Calculated properties

crystal & symmetry & system & expt. & functional & remark & result \\
\hline
rutile tungsten dioxide & - & - & - & r²SCAN & - & density of states within about 0.2 eV of the Fermi level 0.270 states/eV per atom; shear modulus (Hill average) 164.7 GPa; Young's modulus (Hill average) 421.3 GPa; elastic constant C11 470.1 GPa; elastic constant C12 350.4 GPa; elastic constant C13 168.0 GPa \\
Al$_4$C$_2$Ge & #160 & at 4 GPa & - & GGA-PBE & - & volume 14 Å³/atom \\
Bi$_2$RuFeO$_6$ & #146 & -0.8% uniaxial strain along [0001] & - & MACE-MPA-0 (machine-learned potential) & - & energy relative to the unstrained cell 0.232 meV/atom; uniaxial stress, positive in tension -0.733 GPa \\
LaPtBi & F-43m & on the lattice of DyPtBi & - & GGA-PBEsol & - & mean distance to the nearest neighbour 2.885 Å; mean distance from the La site to its 4 nearest neighbours 2.885 Å \\
zinc oxide (ZnO) & - & +2.4% uniaxial strain along [0001] & - & r²SCAN & - & energy relative to the unstrained cell 3.216 meV/atom; uniaxial stress, positive in tension 3.768 GPa \\
RhAuPb$_4$ & #97 & - & - & GGA-PBE & - & lattice constant a 7.114 Å; lattice constant c 5.858 Å; density 12.64 g/cm³; mean distance to the nearest neighbour 3.007 Å; shortest distance from Pb to its first shell of neighbours 3.046 Å; longest distance from Pb to its first shell of neighbours 3.778 Å \\
Cs$_2$AgYF$_6$ & #123 & P4/mmm order with 33% unlike pairs & - & LDA & - & energy relative to the Fm-3m order 43.19 meV/atom \\
Au$_6$BSi$_2$ & #189 & - & - & GGA-PBE & - & formation energy 0.3 eV/atom \\
lithium iron phosphate (LiFePO$_4$) & #148 & +1.5% biaxial strain in the (0001) plane & unstrained LiFePO4 (orthorhombic olivine, Pnma): saturation moment per atom = 0.6286 μB (single crystal, in a saturating field, 5 K, pulsed-field magnetization) & GGA-PBEsol & not the ground state & net magnetic moment 0.0 μB/atom \\
In$_2$SbAsSe$_3$Te$_3$ & - & 2D sheet & - & HSEsol & - & calculated smallest direct gap 1.246 eV \\
ScInGa$_2$N$_4$ & #6 & +3% uniaxial strain along [100] & - & GGA-PBE & - & longest distance from Ga to its first shell of neighbours 2.036 Å; mean transverse strain -0.721 % \\
Sn$_2$SSe & #26 & - & - & rVV10 & - & volume 27 Å³/atom \\
Pb2HfZrO6 & R3m & at 6 GPa & - & GGA-PBE & - & mean electron effective mass 0.34 m_e \\
W$_2$MoSi$_6$ & #12 & -0.75% biaxial strain in the (001) plane & - & revPBE & doubtful & density of states within about 0.2 eV of the Fermi level 0.082 states/eV per atom \\
Ca4PBiO & I4mm & - & - & r²SCAN & - & calculated band gap 1.4 eV \\
CdHgBr$_4$ & - & 2D sheet & - & rSCAN & doubtful: it includes the strain energy of another functional's geometry & formation energy -0.9 eV/atom \\